ordered Mg0.25Cd0.25Hg0.25Zn0.25Te [C2] was studied in HSE06@PBE, where its calculated energy gap equals 1.40 eV.
The (11-20) surface of KSn2AsBr2 [P-6m2] (6.3 Å film) was studied in DFT-HSE06, where its calculated energy gap equals 0.57 eV.
The (010) surface of Ge2STe [Cm] (4.0 Å film) was studied in HSE06@PBE, where its calculated energy gap equals 1.68 eV.
Within PBEsol0, La4Pt4BiSb3 [P-43m] is found to have a calculated energy gap of 1.43 eV.
Within PBE0@PBE, ZnTe is found to have a calculated energy gap of 2.91 eV. In experiments on it, the band gap is 2.26 eV.
BaBiO2Cl [Cmcm] was studied in WC, where its calculated energy gap equals 3.23 eV. Experiment gives it a band gap of 3.71 eV (powder, UV-vis diffuse reflectance).
Within DFT (LDA), the (100) face of Sn3Se2Te [Immm] (8.7-Å-thick slab) is found to have a calculated energy gap of 0.39 eV.
Within HSE06@PBE, RbAlHf2S6 [P4/mmm] is found to have a calculated energy gap of 1.27 eV.
The (11-20) face of ordered In0.5Al0.5N [P3m1] (5.0-Å-thick slab) was studied in HSE06@PBE, where its calculated energy gap equals 1.79 eV. As measured, In0.5Al0.5N (alloy, wurtzite, P63mc) has an optical gap of 2.56 eV (film, sputtered on sapphire, degenerate n-type 10^20-10^21 cm-3, Burstein-Moss shifted).
The (0001) face of Ru (12.9-Å-thick slab) was studied in WC, where its calculated energy gap equals 0.00 eV. In experiments on bulk Ru (P63/mmc), the band gap is 0 eV (a metal, no gap).
Within HSE06@PBE, a (110) film of InAs (about 9 Å thick, with Sb for the outermost As) is found to have a calculated energy gap of 1.15 eV.
MoSeTe [R3m] was studied in PBE+D3(BJ), where its calculated energy gap equals 0.56 eV.
InN was studied in TPSS, where its calculated energy gap equals 0.00 eV. As measured, it has a band gap of 0.7 eV (approximate).
Within PBEsol+D3, ordered Sn0.5Si0.5SSe [P1] is found to have a calculated energy gap of 1.64 eV.
Within PBE0@PBE, an atomically thin sheet of ordered Ge0.5Si0.5P is found to have a calculated energy gap of 3.12 eV.
The (11-20) face of NbSiC2 [P3m1] (8.0-Å-thick slab) was studied in DFT-r2SCAN, where its calculated energy gap equals 0.00 eV.
Within PBE0@PBE, the (11-20) face of InAlS3 [R3c] (6.3-Å-thick slab) is found to have a calculated energy gap of 2.95 eV.
Within r2SCAN+SOC, NbAlMo [P3m1] is found to have a calculated energy gap of 0.00 eV.
TiSnSi8C10 [Pm] was studied in DFT (LDA), where its calculated energy gap equals 1.29 eV.
The (110) face of B3 ZnO (6.4-Å-thick slab) was studied in HSE06@PBE, where its calculated energy gap equals 3.01 eV. Measurements on bulk ZnO (zinc blende, F-43m) find a band gap of 3.27 eV.
Within HSEsol, an atomically thin sheet of GeS is found to have a calculated energy gap of 1.80 eV.
ordered Na0.75Li0.25H2OCl [C2/m] was studied in HSE06@PBE, where its calculated energy gap equals 6.38 eV.
HfO2 [P-3m1] was studied in HSE06@PBE, where its calculated energy gap equals 6.30 eV. Experimentally, HfO2 (monoclinic, P21/c) has a band gap of 5.7 eV.
Within DFT-PBE, the (100) face of α-Pt2Si (9.8-Å-thick slab) is found to have a calculated energy gap of 0.00 eV.